1. MgNiP (magnesium nickel phosphide) (P4/nmm), (100)-oriented surface, 7.5 Å slab: r²SCAN+rVV10 computed energy gap 0.0 eV
2. Ca2CuO2Cl2(100) (I4/mmm), 3.8 Å slab: MACE-MPA-0 (machine-learned potential) surface energy γ 0.6 J m⁻²
3. ordered Zr0.5Ti0.5O2(001) (C2/m), 14.4 Å slab: GGA-PBEsol surface energy γ 1.3 J m⁻²
4. MnVCo4Sn6 (Immm): r²SCAN mean density of states in a window of roughly ±0.4 eV centred on E_F 0.601 states/eV per atom, DOS spin polarization near E_F -22.16 %, largest local spin magnetic moment μ_spin 3.506 Bohr magnetons, MnCo2Sn3–VCo2Sn3 mixing energy (Cmmm endmembers as reference) -4.509 meV per atom
5. Ti2TaMo3 (P4mm): r²SCAN+SOC mean density of states in a window of roughly ±0.2 eV centred on E_F 1.086 states/eV per atom
6. MgAgCu2 (I-4m2), (100) surface, 9.6 Å film: LDA (remark: doubtful: it includes the strain energy of another functional's geometry) surface energy γ 1.4 J m⁻²
7. TiNb2Si3Ge3 (C2): GGA-PBEsol E_f -0.6 eV atom⁻¹
8. La4YCu5 (P4/mmm), (110) surface, 7.5 Å film: BLYP (remark: doubtful: the cells may differ in a second way, such as a distortion that only some of them made, so their differences needn't come from the stated change) work function Φ 1.9 eV
9. Ca3In4Ge2 (calcium indium germanide) (P31m), point defect Ge(i) (q = 0), 27 atoms per supercell, pure elements as reference: HSE (remark: doubtful: it includes the strain energy of another functional's geometry) E_f 2.1 eV
10. Ga2SeS (R3m), sheet, 2 layers: vdW-DF-C09 (remark: doubtful) ionisation energy 5.5 eV
11. MgCd3Zn2O6 (magnesium cadmium zinc oxide) (R3), point defect Al(Mg), sublattice concentration 1/4: MACE-MPA-0 (machine-learned potential) substitution energy E_sub -1.3 eV
12. WMo2SSe5 (Cm), sheet, 2 layers: PET-OMAD-S+D3(BJ) (machine-learned potential) cleaving energy 0.9 J m⁻²
13. PtZn3 intermetallic (Pm-3m), point defect Mn(Pt), sublattice concentration 1/8: HSE mean density of states in a window of roughly ±0.4 eV centred on E_F 0.228 states/eV per atom, DOS spin polarization near E_F 6.71 %, net spin magnetic moment per cell 3.754 Bohr magnetons, largest local spin magnetic moment μ_spin 4.203 Bohr magnetons
14. Pd2Ge (palladium germanide) (I4/mmm), point defect V(Pd) (q = 0), 24-atom supercell, Pd-rich conditions: mBEEF (remark: doubtful: it includes the strain energy of another functional's geometry) E_f 1.7 eV
15. MgBe2Te3 (magnesium beryllium telluride) (Cc), (010)-oriented surface, 12.6 Å slab: r²SCAN E_vac − E_CBM 3.0 eV
16. alpha-lithium iridate (C2/m), bismuth dopant on an iridium site, 1 in 6: rev-vdW-DF2 computed widest gap in the density of states around E_F 1.098 eV, computed highest occupied to lowest unoccupied eigenvalue gap 0.243 eV; vs experiment: undoped Li2IrO3 (C2/m): band gap = 0.34 eV (optical conductivity onset)